When B$_{2}$NP (R3m, No. 160) is calculated with SevenNet-l3i5 (machine-learned potential) (remark: doubtful: it relaxed to a cell whose proportions differ from the given one's by over 8%), the shear modulus (VRH average) is 147.9 GPa, the isotropic Young's modulus in the Voigt–Reuss–Hill (VRH) scheme is 375.9 GPa, the C$_{11}$ is 405.0 GPa, the C$_{12}$ is 147.5 GPa, the C$_{13}$ is 169.8 GPa and the C$_{33}$ is 784.1 GPa.

When ordered InTe$_{0.5}$Se$_{0.5}$ (P4mm, No. 99) is calculated with LDA, the formation energy is -0.35 eV per atom.

We ran r²SCAN on Pd$_{2}$Au (C2/c, No. 15) and found that its resistivity ρ at 300 K is 19.0 μΩ·cm.

When CaZnSn (P6$_{3}$mc, No. 186) (pressurized to 1.5 GPa) is calculated with MS2, the computed bandgap energy is 0.00 eV.

We ran HSE06 on Ca$_{2}$AgCuP$_{2}$ (P$\bar{6}$m2, No. 187) and found that its formation energy is -0.85 eV per atom.

When Mg$_{2}$Si$_{2}$PSbAs$_{2}$ (C2, No. 5) is calculated with r²SCAN, the average bond length from As to its 4 closest atoms is 2.505 angstrom and the average bond length from Sb to its 4 closest atoms is 2.677 angstrom.

We ran r2SCAN+D3(BJ) on Pd$_{3}$MgCu$_{2}$ (P$\bar{3}$m1, No. 164) and found that its average volume per atom is 13.9 A^3/atom.

When BaPtZn$_{2}$Sn (I4mm, No. 107) is calculated with PBEsol, the formation energy is -0.50 eV per atom.

When In0.5Al0.5N (alloy, wurtzite, P63mc) is measured, the optical gap is 2.56 eV (film, sputtered on sapphire, degenerate n-type 10^20-10^21 cm-3, Burstein-Moss shifted). When ordered In$_{0.5}$Al$_{0.5}$N (P3m1, No. 156) (ε$_{biax}$ = +1% in the (11$\bar{2}$0) plane) is calculated with DD-PBE0, the computed bandgap energy is 1.91 eV.

When LuIr (P6$_{3}$/mmc, No. 194) (under uniaxial strain of +1.2% in the [0001] direction) is calculated with HSE06, the computed bandgap energy is 0.00 eV.

We ran HISS on CaScTaIr$_{2}$ (I$\bar{4}$m2, No. 119) and found that its density of electronic states g(E) within roughly 0.2 eV on either side of the Fermi level is 0.498 states/eV per atom.

When rock-salt LuSe is calculated with WC, the density of electronic states g(E) within roughly 0.4 eV on either side of the Fermi level is 0.457 states/eV per atom.

In the lab, unstrained VS (Pnma) shows a volume of 14.11 Å³/atom (diffraction). When MnP-type VS (ε$_{biax}$ = +1% in the (001) plane) is calculated with PBEsol, the average volume per atom is 13.1 A^3/atom.

When SnGe$_{3}$S$_{2}$Se$_{2}$ (R3m, No. 160) (pressurized to 1.5 GPa) is calculated with PET-OMAD-S (machine-learned potential) (remark: without LO-TO splitting), the highest Γ-point phonon frequency is 248 cm⁻¹.

When In$_{3}$AlGa$_{2}$Sb$_{6}$ (P31m, No. 157) is calculated with PBEsol, the polycrystalline longitudinal sound velocity is 3.779 km s⁻¹, the speed of sound (shear waves, polycrystal) is 2.080 km s⁻¹ and the Debye temperature (elastic) is 218.3 K.

We ran r²SCAN on Pb$_{2}$MgSe$_{2}$Te (Immm, No. 71) and found that its lowest q = 0 optical phonon frequency ν$_{opt}$ (minus sign if imaginary) is 19.63 cm⁻¹.

When Li$_{2}$Tl$_{2}$STe$_{3}$ (C2, No. 5) (ε$_{biax}$ = -1% in the (001) plane) is calculated with HSE06, the lowest q = 0 optical phonon frequency ν$_{opt}$ (minus sign if imaginary) is 41.78 cm⁻¹.

We ran r²SCAN on In$_{2}$Ga$_{2}$PSbAs$_{2}$ (Pm, No. 6) and found that its a is 5.981 angstrom, its b lattice parameter is 4.211 angstrom, its unit cell dimension c is 8.365 angstrom, its density is 5.294 g/cm3, its nearest-neighbor distance averaged over all atoms is 2.509 angstrom and its lattice parameter β (conventional cell) is 90.03 deg.

We ran HSE06 on Ir$_{2}$CoAl$_{3}$ (P4/mmm, No. 123) and found that its density of electronic states g(E) within roughly 0.2 eV on either side of the Fermi level is 0.167 states/eV per atom, its spin polarization near the Fermi level is 16.14 %, its shear modulus (VRH average) is 125.1 GPa, its isotropic Young's modulus in the Voigt–Reuss–Hill (VRH) scheme is 310.9 GPa, its C$_{11}$ is 408.6 GPa and its C$_{12}$ is 112.9 GPa.

In experiments on Sb (R-3m), the volume is 29.96 Å³/atom (4 K, diffraction). When rhombohedral Sb (R$\bar{3}$m, No. 166) is calculated with HSE12s, the average volume per atom is 31.1 A^3/atom.

We ran r²SCAN on MgIrZn2 (I4/mmm) and found that its average volume per atom is 14.3 A^3/atom.

We ran r²SCAN on TiW$_{2}$CN$_{2}$ (P3m1, No. 156) and found that its lowest q = 0 optical phonon frequency ν$_{opt}$ (minus sign if imaginary) is 119.5 cm⁻¹.

When AgLiHgSiTe$_{4}$ (I$\bar{4}$, No. 82) is calculated with HSE06, the computed smallest valence-to-conduction band gap at the same k-point is 1.226 eV.

We ran r²SCAN on Sc$_{2}$InGaN$_{4}$ (Amm2, No. 38) (under uniaxial strain of -1.2% in the [100] direction) and found that its a is 3.376 angstrom, its b lattice parameter is 6.853 angstrom, its unit cell dimension c is 9.650 angstrom, its density is 4.917 g/cm3, its nearest-neighbor distance averaged over all atoms is 2.036 angstrom and its minimum first-shell coordination distance d$_{min}$ of N is 1.989 angstrom.